First-principles data

Formula & Symmetry & System & Method & Remark & Result & experiment \\
\hline
ordered Zr$_{0.75}$Ti$_{0.25}$O$_2$ & No. 38 & - & r2SCAN & - & unit-cell parameter a 3.559 Å; cell length b 7.084 Å; c-axis length 10.46 Å; density ρ 5.662 g cm⁻³; mean nearest-neighbour distance 2.007 Å & - \\
Co4 Ga1 Tb1 & No. 191 & - & PBE & - & unit-cell parameter a 8.584 Å; c-axis length 4.007 Å & - \\
Au1 Pd2 & No. 63 & at 8 GPa & PBEsol & - & unit-cell parameter a 3.885 Å; cell length b 11.71 Å; c-axis length 3.893 Å; density ρ 15.37 g cm⁻³; mean nearest-neighbour distance 2.741 Å; shortest bond length from Au to its first coordination sphere 2.738 Å & - \\
Ge-III & - & -1.2% uniaxial strain along [110] & PBE & - & unit-cell parameter a 5.990 Å; c-axis length 7.191 Å; density ρ 5.609 g cm⁻³; mean nearest-neighbour distance 2.518 Å; shortest bond length from Ge to its first coordination sphere 2.518 Å; first-shell Ge bond distance (max.) 2.550 Å & Ge (γ, tP12, P43212): density = 5880 kg/m³ (metastable, decompressed from high pressure); unstrained Ge (γ-Ge, tetragonal, P43212): a = 5.93, c = 6.98 Å (decompressed from β-Ge) \\
Co15 Ga2 Gd2 & No. 166 & - & PBE+U & - & unit-cell parameter a 8.391 Å; c-axis length 12.23 Å & - \\
Dy1 O4 Ta1 & No. 13 & +2% biaxial strain in the (010) plane & PBEsol & - & unit-cell parameter a 5.222 Å; cell length b 5.333 Å; c-axis length 5.408 Å; density ρ 9.053 g cm⁻³; mean nearest-neighbour distance 1.993 Å; shortest bond length from Dy to its first coordination sphere 2.315 Å & Dy1 O4 Ta1 (P2/c): a = 5.14 Å (on the paper's own axes) \\
sigma-Ni2P2O7 & P21/c & -2% biaxial strain in the (001) plane & PBEsol & not the ground state & unit-cell parameter a 4.361 Å; cell length b 9.624 Å; c-axis length 5.292 Å; density ρ 4.391 g cm⁻³; mean nearest-neighbour distance 1.614 Å; shortest bond length from O to its first coordination sphere 1.530 Å & Ni2P2O7 (P21/c): a = 4.475, c = 5.212 Å (diffraction, on the paper's own axes); unstrained Ni2P2O7 (β, C2/m): density = 4.1698 g/cm³ (single crystal, 853 K, X-ray density, high-temperature Weissenberg X-ray) \\
Ba2 O6 Sn1 Zr1 & No. 123 & - & PBEsol & - & unit-cell parameter a 4.163 Å; c-axis length 8.256 Å; density ρ 6.737 g cm⁻³; mean nearest-neighbour distance 2.237 Å & - \\
ordered In$_{0.75}$Ga$_{0.25}$Se & No. 156 & -2% uniaxial strain along [11-20] & PBE+D3(BJ) & - & unit-cell parameter a 3.951 Å; c-axis length 16.62 Å; density ρ 5.467 g cm⁻³; mean nearest-neighbour distance 2.603 Å; shortest bond length from Ga to its first coordination sphere 2.522 Å; first-shell Ga bond distance (max.) 2.617 Å & - \\
Al1 B2 Ga1 N6 Sc2 & No. 8 & +2% uniaxial strain along [100] & PBE & - & unit-cell parameter a 10.81 Å; cell length b 2.973 Å; c-axis length 8.060 Å; density ρ 3.806 g cm⁻³; mean nearest-neighbour distance 1.739 Å; shortest bond length from Sc to its first coordination sphere 2.028 Å & - \\
Co1 Ni3 Si8 & No. 123 & - & LDA & - & unit-cell parameter a 3.780 Å; c-axis length 10.59 Å; density ρ 5.046 g cm⁻³; mean nearest-neighbour distance 2.294 Å; shortest bond length from Si to its first coordination sphere 2.290 Å; first-shell Si bond distance (max.) 2.673 Å & - \\
Cs1 Mo1 O6 V1 & No. 74 & - & PBE+U & - & unit-cell parameter a 7.110 Å; cell length b 7.320 Å; c-axis length 10.21 Å & - \\
Si6 Ti1 W1 Zr1 & No. 3 & -0.75% biaxial strain in the (001) plane & r2SCAN & - & unit-cell parameter a 4.739 Å; cell length b 6.539 Å; c-axis length 4.783 Å; density ρ 6.302 g cm⁻³; mean nearest-neighbour distance 2.538 Å; shortest bond length from W to its first coordination sphere 2.559 Å & - \\
Bi2 O6 Pb1 Sn1 & No. 146 & - & LDA & - & unit-cell parameter a 5.969 Å; c-axis length 14.67 Å; density ρ 9.245 g cm⁻³; mean nearest-neighbour distance 2.167 Å; shortest bond length from Sn to its first coordination sphere 2.060 Å; first-shell Sn bond distance (max.) 2.129 Å & - \\
Ti2TaNb3N6 & Cm & +1.2% biaxial strain in the (100) plane & PBE & - & unit-cell parameter a 13.41 Å; cell length b 3.116 Å; c-axis length 6.266 Å; density ρ 8.325 g cm⁻³; mean nearest-neighbour distance 2.150 Å; shortest bond length from Ta to its first coordination sphere 2.123 Å & - \\
Al1 Ga3 In4 N8 & No. 81 & +1% biaxial strain in the (001) plane & PBEsol & - & unit-cell parameter a 4.776 Å; c-axis length 9.296 Å; density ρ 6.323 g cm⁻³; mean nearest-neighbour distance 1.997 Å; shortest bond length from In to its first coordination sphere 2.142 Å; first-shell In bond distance (max.) 2.157 Å & - \\
PbCd4Se5 & Imm2 & - & PBE & - & unit-cell parameter a 4.426 Å; cell length b 22.81 Å; c-axis length 6.295 Å; density ρ 5.495 g cm⁻³; mean nearest-neighbour distance 2.712 Å; shortest bond length from Se to its first coordination sphere 2.681 Å & - \\
In3 Lu1 & No. 221 & - & PBEsol & - & unit-cell parameter a 4.510 Å; density ρ 9.400 g cm⁻³; mean nearest-neighbour distance 3.189 Å; shortest bond length from Lu to its first coordination sphere 3.189 Å; first-shell Lu bond distance (max.) 3.189 Å & a = 4.553 Å (diffraction) \\
Al2 Ga3 In1 N6 & No. 115 & - & PBE & - & unit-cell parameter a 3.236 Å; c-axis length 13.77 Å; density ρ 5.320 g cm⁻³; mean nearest-neighbour distance 1.960 Å; shortest bond length from In to its first coordination sphere 2.144 Å; first-shell In bond distance (max.) 2.144 Å & - \\
ordered InP$_{0.75}$As$_{0.25}$ & No. 8 & +0.5% biaxial strain in the (001) plane & r2SCAN & - & unit-cell parameter a 15.68 Å; cell length b 4.225 Å; c-axis length 7.265 Å; density ρ 4.903 g cm⁻³; mean nearest-neighbour distance 2.571 Å; shortest bond length from In to its first coordination sphere 2.557 Å & - \\
Au2 O4 Pb1 Sn1 & No. 164 & - & PBE & doubtful & unit-cell parameter a 3.614 Å; c-axis length 12.51 Å; mean nearest-neighbour distance 2.104 Å; shortest bond length from Au to its first coordination sphere 1.997 Å; first-shell Au bond distance (max.) 2.060 Å & - \\
Ge1 Nb1 Si5 W2 & No. 8 & - & r2SCAN & - & unit-cell parameter a 8.605 Å; cell length b 3.243 Å; c-axis length 9.787 Å; density ρ 8.838 g cm⁻³; mean nearest-neighbour distance 2.624 Å; conventional unit cell angle β 112.1 ° & - \\
N4 Nb2 Ta1 Zr1 & No. 187 & - & r2SCAN & - & unit-cell parameter a 3.008 Å; c-axis length 11.18 Å; density ρ 9.742 g cm⁻³; mean nearest-neighbour distance 2.209 Å; shortest bond length from Ta to its first coordination sphere 2.217 Å; first-shell Ta bond distance (max.) 2.217 Å & - \\
Cr1 Mo1 Si2 & No. 4 & - & PBEsol & - & unit-cell parameter a 4.701 Å; cell length b 4.722 Å; c-axis length 4.706 Å; density ρ 6.490 g cm⁻³; mean nearest-neighbour distance 2.363 Å; conventional unit cell angle β 90.75 ° & - \\
Co1 Cu1 Sn2 & No. 187 & -3% uniaxial strain along [11-20] & PBE & - & unit-cell parameter a 4.078 Å; c-axis length 10.27 Å; density ρ 8.269 g cm⁻³; mean nearest-neighbour distance 2.577 Å; shortest bond length from Co to its first coordination sphere 2.481 Å; first-shell Co bond distance (max.) 2.653 Å & - \\
Ge4 S1 Se2 Te1 & No. 6 & +1.5% biaxial strain in the (001) plane & rVV10 & - & unit-cell parameter a 4.640 Å; cell length b 4.035 Å; c-axis length 11.24 Å; density ρ 4.798 g cm⁻³; mean nearest-neighbour distance 2.587 Å; shortest bond length from Te to its first coordination sphere 2.788 Å & - \\
ilmenite-type MgSnO$_3$ & No. 148 & -1% biaxial strain in the (0001) plane & PBEsol & - & unit-cell parameter a 5.226 Å; c-axis length 14.20 Å; density ρ 5.664 g cm⁻³; mean nearest-neighbour distance 2.035 Å; shortest bond length from O to its first coordination sphere 2.032 Å; first-shell O bond distance (max.) 2.177 Å & unstrained MgSnO3 (rhombohedral, R-3): a = 5.234 Å \\
AlB2-type TaB$_2$ & - & - & PBE & - & unit-cell parameter a 3.101 Å; c-axis length 3.326 Å; density ρ 12.14 g cm⁻³; mean nearest-neighbour distance 2.008 Å; shortest bond length from Ta to its first coordination sphere 2.444 Å; first-shell Ta bond distance (max.) 2.444 Å & a = 3.078, c = 3.265 Å (AlB2 type), density = 12.6 g/cm³ (AlB2 type, X-ray density) \\
Cu1 Ga1 O8 W2 & No. 3 & - & PBEsol & - & unit-cell parameter a 4.602 Å; cell length b 5.636 Å; c-axis length 4.938 Å; density ρ 8.155 g cm⁻³; mean nearest-neighbour distance 1.891 Å; conventional unit cell angle β 90.72 ° & - \\
Eu1 Lu2 O4 & No. 62 & - & PBE+U & - & unit-cell parameter a 10.00 Å; cell length b 3.336 Å; c-axis length 11.76 Å & a = 9.965 Å (powder X-ray diffraction, on the paper's own axes) \\
CdZnAsCl & R3m & at 1.5 GPa & PBEsol & - & unit-cell parameter a 4.096 Å; c-axis length 20.06 Å; density ρ 4.923 g cm⁻³; mean nearest-neighbour distance 2.479 Å; shortest bond length from As to its first coordination sphere 2.368 Å; first-shell As bond distance (max.) 2.511 Å & - \\
HfMn3Fe3Ge6 & P2 & -2% uniaxial strain along [100] & PBEsol & - & unit-cell parameter a 4.868 Å; cell length b 8.007 Å; c-axis length 4.982 Å; density ρ 9.247 g cm⁻³; mean nearest-neighbour distance 2.483 Å; shortest bond length from Ge to its first coordination sphere 2.443 Å & - \\